Computed values

| Compound | Space group | System | lab value | Theory | Result |
|---|---|---|---|---|---|
| Al₃NSb₂ | I4̄m2, tetragonal | - | - | PBE | D(E) averaged from about 0.2 eV below to about 0.2 eV above EF 0.215 states/eV per atom |
| zinc-blende CdTe | F-43m | +1% biaxial strain in the (001) plane | unstrained CdTe (F-43m): volume 34.01 Å³/atom (diffraction) | Stillinger-Weber (force field) | atomic volume 35 Å3/atom |